Ti5CN4 (space group R-3m), +2% biaxial strain in the (0001) plane by DFT-PBEsol → density of electronic states g(E) within roughly 0.2 eV on either side of the Fermi level 0.384 states/eV per atom, E_strain 13.24 meV atom⁻¹, avg. in-plane stress (+ = tension) 11.11 GPa
Mg2PBr (space group R3m) by vdW-DF-cx (remark: without LO-TO splitting) → highest phonon wavenumber at q = 0 (without LO–TO splitting) 392 cm⁻¹
ScInAl2O6 (space group R3) by DFT-PBEsol → V/N 10.3 Å³/atom
Cd3S2Se (space group P31m) by DFT (LDA) (remark: doubtful: it includes the strain energy of another functional's geometry) → formation energy per atom -0.62 eV per atom
Mn (space group Fm-3m) by SCAN → density of electronic states g(E) within roughly 0.2 eV on either side of the Fermi level 1.260 states/eV per atom, average electron speed at the Fermi level 4.352 10⁵ m/s
Cd5S3Se2 (space group Cm), -3% biaxial strain in the (001) plane by DFT-PBE → V/N 26.7 Å³/atom
CoNi3Si8 (space group P4/mmm), +1.12% shear strain between [110] and [001] by DFT (LDA) → mean nearest-neighbour (NN) spacing 2.289 angstrom, minimum distance from Si to its nearest neighbors 2.286 angstrom, longest Si bond length in the first coordination shell 2.687 angstrom
Sr3Ru2SnO9 (space group P4/mmm) by DFT-PBE → density of electronic states g(E) within roughly 0.4 eV on either side of the Fermi level 0.314 states/eV per atom, spin polarisation of the electronic states near the Fermi level -19.23 %
HfSi7C8 (space group P3m1) by DFT-PBE (remark: doubtful: it includes the strain energy of another functional's geometry) → formation energy per atom -0.18 eV per atom
WC-type MoP, -2% biaxial strain in the (10-10) plane by DFT-PBE → density of electronic states g(E) within roughly 0.2 eV on either side of the Fermi level 0.412 states/eV per atom, average electron speed at the Fermi level 5.959 10⁵ m/s, E_strain 17.38 meV atom⁻¹, avg. in-plane stress (+ = tension) -9.511 GPa
ZrAlB4 (space group Pmmm) by PET-OMat-S (machine-learned potential) → V/N 9.5 Å³/atom
zinc-blende InSb (space group F-43m), +1.6% uniaxial strain along [111] by CHGNet 0.3.0+D3(BJ) (machine-learned potential) → V/N 35.2 Å³/atom; vs experimental value: unstrained InSb (F-43m): volume 34.12 Å³/atom (diffraction)
ordered Ge0.125Si0.875 (space group Pm), +4.5% shear strain between [010] and [100] by PBE0@PBE → calculated band gap 1.39 eV
Gd2InSbO7 (space group Imma) by PBE+U → formation energy per atom -2.91 eV per atom
InSbSTe2 (space group R3m) by revTPSS → density of electronic states g(E) within roughly 0.2 eV on either side of the Fermi level 0.534 states/eV per atom
ScInAlN3 (space group C2/m) by DFT-PBEsol → calculated band gap 1.82 eV